First-principles data

trigonal PdNiGe (space group P3m1, trigonal) by MACE-MPA-0 (machine-learned potential) -> V/N 14.3 Å³ per atom
tetragonal La₃In₄Cl (space group I4/mcm, tetragonal), biaxially strained by -4.5% in the (100) plane by PET-OMat-S (machine-learned potential) -> V/N 26.8 Å³ per atom
tetragonal LaNbSe₄ (space group I4₁/a, tetragonal), biaxially strained by -1% in the (001) plane by PBE -> V/N 28.7 Å³ per atom
orthorhombic WCrSi₄ (space group Cmmm, orthorhombic), biaxially strained by +1.6% in the (001) plane by LDA -> V/N 12.8 Å³ per atom
BiTaTe4 (space group P2/m) by LDA -> V/N 29.5 Å³ per atom
orthorhombic B₄P₂AsSb (space group Pmm2, orthorhombic), +2% uniaxial strain parallel to [001] by GFN1-xTB (tight binding) -> V/N 13.4 Å³ per atom
rhombohedral WMoN₂ (space group R3, rhombohedral), biaxially strained by +2.4% in the (11-20) plane by MACE-MPA-0 (machine-learned potential) -> V/N 10.2 Å³ per atom
trigonal Ga₄TeSeS₂ (space group P3m1, trigonal), +1% uniaxial strain parallel to [1-100] by PBE+D3(BJ) -> V/N 24.4 Å³ per atom
triclinic Y₂Sc₂InN₅ (space group P1, triclinic), ordered P1 structure with 53% unlike-atom pairs by PBEsol -> V/N 12.7 Å³ per atom
tetragonal ZrCoNiSi₂ (space group I-4m2, tetragonal) by PBEsol -> V/N 13.3 Å³ per atom
rock-salt potassium bromide by SCAN -> V/N 35.6 Å³ per atom; vs experimental value: volume 35.69 Å³/atom (diffraction)
Ti5SnN6 (space group C2/m), +4.5% biaxial strain in the (001) plane by PBE -> V/N 10.8 Å³ per atom
trigonal MoReS₄ (space group P-3m1, trigonal), under 1 GPa pressure by LDA -> V/N 16.3 Å³ per atom
half-Heusler hafnium nickel stannide (space group F-43m, cubic) by revPBE -> V/N 19.4 Å³ per atom; vs experimental value: volume 18.76 Å³/atom (diffraction)
orthorhombic Pb₂HfSnO₆ (space group Pmm2, orthorhombic), biaxially strained by -1% in the (010) plane by PET-OMat-S (machine-learned potential) -> V/N 14.2 Å³ per atom
rock-salt vanadium(IV) carbide by r²SCAN -> V/N 9.0 Å³ per atom; vs experimental value: volume 9.14 Å³/atom (diffraction)
hexagonal close-packed zinc metal, -2% uniaxial strain parallel to [0001] by PBEsol -> V/N 14.0 Å³ per atom; vs experimental value: unstrained Zn (P63/mmc): volume 15.21 Å³/atom (diffraction)
cubic Cd₃ZnS₄ (space group P-43m, cubic), biaxially strained by +0.5% in the (001) plane by PET-OMat-S (machine-learned potential) -> V/N 24.6 Å³ per atom
trigonal VWN₂ (space group P-3m1, trigonal) by PBEsol -> V/N 9.2 Å³ per atom
Hg4Zn4S3Te5 (space group P3m1), +2.4% uniaxial strain along [1-100] by PET-MAD-S 1.6+D3(BJ) (machine-learned potential) -> V/N 28.0 Å³ per atom
orthorhombic ZrNb₂N₃ (space group Immm, orthorhombic), biaxially strained by +1% in the (001) plane by r²SCAN -> V/N 11.3 Å³ per atom
trigonal In₃GaN₄ (space group P3m1, trigonal), biaxially strained by +2% in the (0001) plane by GFN1-xTB (tight binding) -> V/N 16.5 Å³ per atom
MgSnO2 (space group P4/nmm) by LDA -> V/N 14.0 Å³ per atom
trigonal WTiS₃Se (space group P3m1, trigonal), under 4.5 GPa pressure by rev-vdW-DF2 -> V/N 17.5 Å³ per atom
monoclinic silicon(IV) oxide (space group C2, monoclinic), biaxially strained by -1% in the (001) plane by LDA -> V/N 16.3 Å³ per atom; vs experimental value: unstrained SiO2 (P3221): volume 13.03 Å³/atom (diffraction)
orthorhombic LaSO (space group Cmce, orthorhombic), biaxially strained by -0.75% in the (001) plane by r²SCAN -> V/N 19.3 Å³ per atom; vs experimental value: unstrained LaSO (Cmce): volume 19.43 Å³/atom (diffraction)
tetragonal Fe₂Ni (space group I4/mmm, tetragonal) by PBE -> V/N 11.5 Å³ per atom
Li8SrMgB4O12 (space group P2/m) by PBE -> V/N 10.1 Å³ per atom
hexagonal tripotassium arsenide (space group P6₃/mmc, hexagonal) by PET-OMat-S (machine-learned potential) -> V/N 38.7 Å³ per atom; vs experimental value: volume 36.99 Å³/atom (diffraction)
monoclinic Cs₂Ge₂Br₃I₃ (space group Cm, monoclinic), biaxially strained by -1.2% in the (001) plane by PBEsol -> V/N 36.7 Å³ per atom
trigonal Al₂SeS (space group P-3m1, trigonal) by PBE+D3(BJ) -> V/N 22.9 Å³ per atom
hexagonal cadmium(II) sulfide (space group P6₃mc, hexagonal), biaxially strained by -0.5% in the (10-10) plane by Stillinger-Weber (force field) -> V/N 24.7 Å³ per atom; vs experimental value: unstrained CdS (F-43m): volume 24.81 Å³/atom (diffraction)